DFT results

1. Hf2ZrV3N6 (P-62m): r2SCAN meta-GGA density of electronic states g(E) within roughly 0.4 eV on either side of the Fermi level 0.501 states/eV per atom
2. CrPbRh$_2$ (I4/mmm, no. 139), +2% biaxial strain in (001), no Poisson relaxation: PBEsol+SOC density of electronic states g(E) within roughly 0.4 eV on either side of the Fermi level 0.725 states/eV per atom, maximum atom-resolved spin moment 3.086 μ_B, magnitude of the largest atomic orbital magnetic moment 0.004 μ_B
3. NbW2MoS8 (Pmm2), +1.2% shear strain between [001] and [100]: TASK density of electronic states g(E) within roughly 0.4 eV on either side of the Fermi level 0.245 states/eV per atom
4. copper(II) fluoride (I4/mmm, no. 139): r2SCAN meta-GGA (remark: not the ground state) density of electronic states g(E) within roughly 0.4 eV on either side of the Fermi level 1.157 states/eV per atom, maximum atom-resolved spin moment 0.721 μ_B; vs observed: CuF2 (monoclinic distorted rutile, P21/c): ordered moment 0.75 μB (for Cu, neutron powder diffraction)
5. Au$_3$Zn$_8$ (C2/m, no. 12): WC density of electronic states g(E) within roughly 0.4 eV on either side of the Fermi level 0.209 states/eV per atom
6. Co$_3$Ni$_2$Pt$_6$Rh (I4/mmm, no. 139): DFT (PBEsol) density of electronic states g(E) within roughly 0.4 eV on either side of the Fermi level 1.330 states/eV per atom, spin polarization around the Fermi energy -38.46 %, G$_H$ 119.8 GPa, VRH-averaged elastic modulus E 311.0 GPa, c$_{11}$ 380.4 GPa, c$_{12}$ 226.2 GPa
7. GeSi3C3Sn (P3m1), -2% uniaxial strain along [0001]: GFN1-xTB (tight binding) density of electronic states g(E) within roughly 0.4 eV on either side of the Fermi level 0.078 states/eV per atom, strain energy 4.635 meV atom⁻¹, uniaxial tensile stress (negative in compression) -5.279 GPa
8. La$_2$PPt$_8$ (Amm2, no. 38), +2.4% [100] uniaxial strain, lateral dimensions fixed: DFT (PBEsol) density of electronic states g(E) within roughly 0.4 eV on either side of the Fermi level 0.469 states/eV per atom, strain energy 9.377 meV atom⁻¹, uniaxial tensile stress (negative in compression) 6.714 GPa
9. AgCa$_2$Cu$_3$Ni$_6$ (Imm2, no. 44), -1.5% uniaxial strain parallel to [001]: r2SCAN meta-GGA density of electronic states g(E) within roughly 0.4 eV on either side of the Fermi level 0.924 states/eV per atom, strain energy 1.522 meV atom⁻¹, uniaxial tensile stress (negative in compression) -2.222 GPa
10. Bi$_2$O$_8$PdPt (P2/m, no. 10): HSE06 hybrid DFT density of electronic states g(E) within roughly 0.4 eV on either side of the Fermi level 0.220 states/eV per atom
11. Au8Cd3 (C2/m), on the lattice of Au8Ag3: AM05 density of electronic states g(E) within roughly 0.4 eV on either side of the Fermi level 0.272 states/eV per atom
12. BaO6 (C2/c), +1.2% shear strain between [001] and [010]: DFT (PBEsol) density of electronic states g(E) within roughly 0.4 eV on either side of the Fermi level 0.729 states/eV per atom, strain energy 0.028 meV atom⁻¹, stress in shear 0.216 GPa
13. ordered Hf$_{2.5}$Zr$_{1.5}$PtCu (Cm, no. 8), pressurized to 3 GPa: SG4 density of electronic states g(E) within roughly 0.4 eV on either side of the Fermi level 0.670 states/eV per atom
14. SrCaPt6Al4 (P6/mmm): PBEsol+SOC (remark: doubtful) density of electronic states g(E) within roughly 0.4 eV on either side of the Fermi level 0.282 states/eV per atom
15. Ag$_3$Al$_6$Au$_5$ (Amm2, no. 38), pressurized to 5 GPa: r2SCAN meta-GGA (remark: doubtful) density of electronic states g(E) within roughly 0.4 eV on either side of the Fermi level 0.181 states/eV per atom
16. CoFe$_4$Ni$_{15}$ (P4/mmm, no. 123), pressurized to 12 GPa: HSE06 hybrid DFT density of electronic states g(E) within roughly 0.4 eV on either side of the Fermi level 0.235 states/eV per atom, spin polarization around the Fermi energy -17.15 %, maximum atom-resolved spin moment 3.501 μ_B
17. Ga$_3$Pt$_5$ (Pbam, no. 55), -3% uniaxial strain parallel to [001]: optB88-vdW density of electronic states g(E) within roughly 0.4 eV on either side of the Fermi level 0.284 states/eV per atom
18. Nb2NiAl3 (P63/mmc), +2.4% biaxial strain in the (10-10) plane: AM05 density of electronic states g(E) within roughly 0.4 eV on either side of the Fermi level 0.544 states/eV per atom
19. NbPd6Cu (Cmmm), Cmmm order: HSE06 hybrid DFT density of electronic states g(E) within roughly 0.4 eV on either side of the Fermi level 0.523 states/eV per atom
20. TiPdGe (Pnma), at 5 GPa: r2SCAN meta-GGA density of electronic states g(E) within roughly 0.4 eV on either side of the Fermi level 0.390 states/eV per atom
21. CeIr$_3$ (R-3m, no. 166), -1.6% uniaxial strain parallel to [11-20]: DFT (PBEsol) (remark: doubtful: the cells may differ in a second way, such as a distortion that only some of them made, so their differences needn't come from the stated change) density of electronic states g(E) within roughly 0.4 eV on either side of the Fermi level 1.517 states/eV per atom, strain energy 1.651 meV atom⁻¹, uniaxial tensile stress (negative in compression) -3.063 GPa
22. C$_3$GePb$_8$ (P3m1, no. 156), -0.5% biaxial strain parallel to (0001): HSE06 hybrid DFT density of electronic states g(E) within roughly 0.4 eV on either side of the Fermi level 0.335 states/eV per atom
23. CrGa (Pm-3m), +1.6% uniaxial strain along [111]: r2SCAN meta-GGA density of electronic states g(E) within roughly 0.4 eV on either side of the Fermi level 0.356 states/eV per atom, maximum atom-resolved spin moment 3.677 μ_B, strain energy 2.071 meV atom⁻¹, uniaxial tensile stress (negative in compression) 2.815 GPa
24. Nb$_2$TaTe$_8$W (Imm2, no. 44): r2SCAN+rVV10 density of electronic states g(E) within roughly 0.4 eV on either side of the Fermi level 0.598 states/eV per atom
25. Na$_3$NiO$_2$ (P4$_2$/mnm, no. 136), alternating spin-up and spin-down (001) planes: DFT (PBEsol) (remark: doubtful: the average over energy may be far from the value at the Fermi level itself, and can even change the other way) density of electronic states g(E) within roughly 0.4 eV on either side of the Fermi level 0.473 states/eV per atom
26. CoPdB2 (P21/c), +2% uniaxial strain along [010]: r2SCAN meta-GGA density of electronic states g(E) within roughly 0.4 eV on either side of the Fermi level 0.461 states/eV per atom
27. Mo$_3$NbSe$_3$Te$_5$ (P3m1, no. 156): LDA+SOC density of electronic states g(E) within roughly 0.4 eV on either side of the Fermi level 0.296 states/eV per atom
28. VNi2Si3 (P-4m2): PBEsol+SOC density of electronic states g(E) within roughly 0.4 eV on either side of the Fermi level 0.661 states/eV per atom
29. Cu$_2$O$_4$Ti (Fd-3m, no. 227): WC density of electronic states g(E) within roughly 0.4 eV on either side of the Fermi level 0.675 states/eV per atom, spin polarization around the Fermi energy -71.70 %, maximum atom-resolved spin moment 0.609 μ_B
30. Fe2IrZn (Cmmm), spins parallel: DFT (PBEsol) density of electronic states g(E) within roughly 0.4 eV on either side of the Fermi level 0.891 states/eV per atom, spin polarization around the Fermi energy -24.44 %, maximum atom-resolved spin moment 2.356 μ_B
31. IrO$_8$Ti$_2$W (Cmm2, no. 35), +1.5% uniaxial strain parallel to [001]: DFT-LDA density of electronic states g(E) within roughly 0.4 eV on either side of the Fermi level 0.268 states/eV per atom
32. CoNi$_3$Si$_8$ (Cmmm, no. 65), +2.25% biaxial strain in (010), no Poisson relaxation: DFT (PBEsol) density of electronic states g(E) within roughly 0.4 eV on either side of the Fermi level 0.227 states/eV per atom, strain energy 13.42 meV atom⁻¹, ⟨σ$_∥$⟩ (tension positive) 7.170 GPa